At the rev-vdW-DF2 level, a 2D slab of PbSi$_3$C$_3$Sn (P3m1) (number of layers: 2) (remark: doubtful: the k-mesh, or the interpolation on it, may be too coarse) shows a density of states within about 0.2 eV of the Fermi level of 0.213 states/eV per atom.
At the PBEsol level, barium lead zinc oxide (BaPb$_2$Zn$_3$O$_6$) (C2) shows a volume of 15.9 Å³ per atom.
According to PET-OMAD-S (machine-learned potential), PbSi$_2$Ge$_3$ (I$\bar{4}$m2) has a shear modulus (Hill average) of 26.28 GPa, a Young's modulus (Hill average) of 69.15 GPa, an elastic constant C11 of 104.1 GPa, an elastic constant C12 of 34.91 GPa, an elastic constant C13 of 49.47 GPa and an elastic constant C33 of 87.13 GPa.
According to PBE+D3(BJ), the point defect Ge$_{Ga}$ in 2H β-gallium monoselenide (-0.8% biaxial strain in the (0001) plane, 1/16 doping) has a substitution energy of 1.55 eV.
At the PBEsol level, a slab cut parallel to the (010) plane of disilicon dinitride oxide (thickness ~8 Å, Sb replacing the outermost N atoms) shows an ionization energy of 4.18 eV.
At the HSE06@PBE level, a 2D slab of SnGeSe$_2$ (P2$_1$/m) (1-layer slab) shows a theoretical smallest direct gap of 1.652 eV.
At the r2SCAN level, the (010) surface of lutetium scandium aluminum nitride (LuScAlN$_3$) (Imm2) (slab thickness = 6.8 Å) shows a surface energy of 1.14 J/m².
At the LDA level, the CuAu-I-type PtMn(101) surface (slab thickness = 8.9 Å) (remark: not the ground state) shows a density of states within about 0.2 eV of the Fermi level of 0.556 states/eV per atom, a spin polarisation near the Fermi level of 3.71 % and a largest spin moment on one atom of 3.881 μB.
At the PBE level, the (100) surface of titanium vanadium oxide (TiVO$_4$) (I$\bar{4}$m2) (slab thickness = 7.5 Å) shows a magnetic moment of 0.16 μB per atom.
At the LDA level, the point defect Mn$_{Co}$ (site 4 of 8) in intermetallic TaNb$_2$Co$_8$Ni (Pmm2) (6.25% Mn-doped) (remark: doubtful) shows a net spin moment of the cell of 2.897 μB.
At the PBEsol level, YNbO4 (P2/c) shows a shear modulus (Hill average) of 69.52 GPa, a Young's modulus (Hill average) of 182.3 GPa and a Poisson's ratio (Hill average) of 0.311.
According to PBEsol, the (10-10) surface of Zr3CN2 (P-3m1) (11.3 Å film) has a density of states within about 0.2 eV of the Fermi level of 0.321 states/eV per atom.
At the rev-vdW-DF2 level, W$_2$Mo$_2$Se$_3$Te$_5$ (P3m1) shows a lattice constant a of 3.448 Å and a lattice constant c of 27.36 Å.
At the LDA level, the (110) surface of GaAlN2 (P4/mmm) (18.6 Å film) shows an ionization energy of 4.67 eV.
At the PBEsol level, the point defect F$_{O}$ in bismuth oxyselenide (I4/mmm) (1/10 substitution) shows a theoretical widest gap near the Fermi level of 0.404 eV and a theoretical gap between filled and empty levels of 0.000 eV.
According to PET-OMat-S (machine-learned potential), the (100) surface of Co2Si (Pnma) (7.3 Å film) has a surface energy of 2.33 J/m².
According to BLYP, the (001) surface of InI (Cmcm) (11.7 Å film) (remark: doubtful: it includes the strain energy of another functional's geometry) has a surface energy of -0.04 J/m².
At the revPBE level, lanthanum yttrium lutetium oxide (La$_6$YLuO$_{12}$) (R$\bar{3}$) shows a theoretical band gap of 4.04 eV.
At the rev-vdW-DF2 level, a neutral Pt-on-Te antisite in PtTe (R-3m) (28-atom cell) shows a density of states within about 0.4 eV of the Fermi level of 0.508 states/eV per atom.
According to SevenNet-l3i5 (machine-learned potential), NiIr (P4/mmm) has a volume of 12.7 Å³ per atom.
According to SevenNet-l3i5 (machine-learned potential), the (11-20) surface of B3AlN4 (P3m1) (6.7 Å film) has a surface energy of 0.53 J/m².
In experiments on MgZnO2 (alloy, P63mc), the band gap is 4.5 eV (film). According to HSE06@PBE, the (11$\bar{2}$0) surface of magnesium zinc oxide (MgZnO$_2$) (R$\bar{3}$m) (slab thickness = 9.0 Å) has a theoretical smallest direct gap of 2.859 eV.
At the PET-OMat-S (machine-learned potential) level, IrPt$_3$GeSi$_3$ (Pm) shows a shear modulus (Hill average) of 71.51 GPa, a Young's modulus (Hill average) of 189.2 GPa and a Poisson's ratio (Hill average) of 0.323.
According to r2SCAN, ScInAl2N4 (Pm) (remark: doubtful) has a hole mass (harmonic mean over directions) of 3.780 m_e.
At the HSE06@PBE level, the (001) surface of Si (C2/m) (11.1 Å film, hydrogen-capped) shows an electron affinity of 3.58 eV.
At the r2SCAN+D3(BJ)-ATM level, niobium molybdenum rhenium sulfide (NbMoReS$_6$) (Cm) shows a volume of 18.4 Å³ per atom.
At the vdW-DF-C09 level, a 2D slab of yttrium monochloride (R$\bar{3}$m) (1-layer slab) shows a work function of 4.71 eV.
At the SevenNet-0 (machine-learned potential) level, SnGeSi$_2$O$_8$ (Imm2) shows a volume of 9.6 Å³ per atom.
At the PET-MAD-S 1.6 (machine-learned potential) level, a 2D slab of aluminum gallium selenide (Al$_5$GaSe$_6$) shows a mean in-plane Young's modulus of the sheet of 75.17 N/m.
At the MACE-MPA-0 (machine-learned potential) level, the point defect Sr$_{Y}$ in intermetallic GdYPt$_2$Bi$_2$ (R3m) (1/4 substitution) shows a substitution energy of 1.03 eV.
In the lab, CuGaSe2 (I-42d) shows a band gap of 1.68 eV (chalcopyrite). At the PW91 level, chalcopyrite CGSe shows a theoretical band gap of 0.15 eV.
At the optB86b-vdW level, the Zr$_2$CSi(010) surface (Pmc2$_1$) (slab thickness = 15.1 Å) shows a work function of 4.06 eV.